Simulation summary

We ran PBE0 on BaSrTiSnO6 [F-43m] (remark: without LO-TO splitting) and found that its top optical phonon is 812 cm-1. We ran DFT (r2SCAN) on ZnSiO3 [Pbca] (remark: without LO-TO splitting) and found that its top optical phonon is 1114 cm-1. When lanthanum dititanate pyrochlore is calculated with hybrid DFT (HSE06) (remark: without LO-TO splitting), the top optical phonon is 733 cm-1. We ran r2SCANh on zinc tungsten oxide [C2/m] (remark: without LO-TO splitting) and found that its top optical phonon is 978 cm-1. In experiments on ZnWO4 (wolframite, P2/c), the highest zone-centre phonon is 906.9 cm⁻¹ (298 K, highest Raman-active mode, Ag; infrared modes not listed, Raman spectroscopy). When CaLuB3O7 [Cmm2] is calculated with DFT (r2SCAN) (remark: without LO-TO splitting), the top optical phonon is 1187 cm-1. We ran r2SCANh on cubic strontium titanium trioxide (remark: without LO-TO splitting) and found that its top optical phonon is 542 cm-1. Measurements on SrTiO3 (Pm-3m) find a highest zone-centre phonon of 546 cm⁻¹ (cubic perovskite, earlier experimental reports). We ran hybrid DFT (HSE06) on BaAgTiTaO6 [F-43m] (remark: without LO-TO splitting) and found that its top optical phonon is 872 cm-1. When Ca7(CN2)3F8 [R-3m] is calculated with r2SCANh (remark: without LO-TO splitting), the top optical phonon is 2241 cm-1. When silicon(IV) oxide [Pm] is calculated with DFT (r2SCAN) (remark: without LO-TO splitting), the top optical phonon is 1267 cm-1. Experiment gives SiO2 (rutile (stishovite), P42/mnm) a highest zone-centre phonon of 967 cm⁻¹ (Raman scattering). We ran DFT (r2SCAN) on Li4Al4Ti2Nb4WO25 [P1] (remark: without LO-TO splitting) and found that its top optical phonon is 1033 cm-1. When Ba4Ti4(CN2)F22 [P-1] is calculated with r2SCANh (remark: without LO-TO splitting), the top optical phonon is 2203 cm-1. When Cs3ScSi2O6F2 [P-3m1] is calculated with DFT (r2SCAN) (remark: without LO-TO splitting), the top optical phonon is 962 cm-1.